First-principles data

With r2SCAN, we obtain for Rh<sub>3</sub>Pd<sub>2</sub>AgSe<sub>8</sub> in R3m a states at the Fermi level of 0.61 per eV per atom.
With r2SCAN, we obtain for Rh<sub>3</sub>Ca<sub>2</sub>P<sub>3</sub> in Immm a permittivity at 633 nm (ε1) of -1.5 and a permittivity at 633 nm (ε2) of 17.
Calculations on ZrCr<sub>2</sub>Ba<sub>3</sub>O<sub>9</sub> in C2 with r²SCAN+U yield an energy of formation of -2.93 eV per atom.
Calculations on the 119Sn Mössbauer spectrum of SnPt<sub>2</sub>BaAs in P2<sub>1</sub>/m with r2SCAN yield an isomer shift against CaSnO3 or SnO2 (Sn) of 1.81 mm/s, a quadrupole splitting (Sn) of -0.36 mm/s, a field gradient Vzz (Sn) of 4.31 ×10²¹ V/m² and a field gradient's asymmetry (Sn) of 0.04.
With r²SCAN+U, we obtain for AlGaMnO<sub>4</sub> in Cmcm a bulk modulus of 149 GPa.
Calculations on ZnSr<sub>3</sub>Sb<sub>2</sub>O<sub>9</sub> in P-3m1 with r2SCAN yield an electron mass (in the ab plane) of 0.24 m_e and an electron mass (along c) of 0.26 m_e.
With r2SCAN, we obtain for NH<sub>4</sub>Y(SO<sub>4</sub>)<sub>2</sub>·H<sub>2</sub>O in P2<sub>1</sub>/c a bulk modulus of 43 GPa.
In the lab, C12H8O10P2W2 (P-1) shows a volume of 13.95 Å³/atom (103 K, diffraction). Calculations on C<sub>12</sub>H<sub>8</sub>O<sub>10</sub>P<sub>2</sub>W<sub>2</sub> in P-1 with r²SCAN+rVV10 yield a volume of 13.5 Å³ per atom.
With r²SCAN+rVV10, we obtain for C2H3InO5 in I-42d a hydrostatic bulk modulus of 39.1 GPa.
With r2SCAN, we obtain for Ga<sub>4</sub>Ag<sub>4</sub>La<sub>3</sub> in Immm a resistivity times mean free path along worst axis of 30.5 ×10⁻¹⁶ Ω m².
Calculations on C7H5FeNO5 in P21/c with r²SCAN+rVV10 shifted to the HSE06 gap yield a refractive index at 589 nm (at 21° from a) of 0.78, a refractive index at 589 nm (at 25° from c) of 1.50 and a refractive index at 589 nm (along b) of 1.56.
Calculations on La6PtS5 in C2/m with r²SCAN+rVV10 yield a mean Bader charge (La) of 1.60 e, a mean Bader charge (Pt) of -1.94 e and a mean Bader charge (S) of -1.53 e.
Calculations on Sr4Fe3WO12 in P4/mmm with r²SCAN+U yield an electron mass (in the ab plane) of 2.3 m_e and an electron mass (along c) of 0.44 m_e.
With r2SCAN, we obtain for RuCrV<sub>2</sub> in P4/mmm a reflectance (450 nm) of 60 %, a reflectance (550 nm) of 62 %, a reflectance (633 nm) of 59 % and a reflectance (650 nm) of 58 %.
With r2SCAN, we obtain for Ca2Pd5SnGe2 in P4/mbm a nearest neighbours (Pd–Ge) of 2.52 Å, a nearest neighbours (Pd–Sn) of 2.81 Å and a nearest neighbours (Ca–Ge) of 2.91 Å.
Calculations on TlHI<sub>2</sub> in P2<sub>1</sub>/c with r²SCAN+rVV10 yield a computed least direct gap of 3.18 eV and a computed band gap with spin-orbit coupling of 2.70 eV.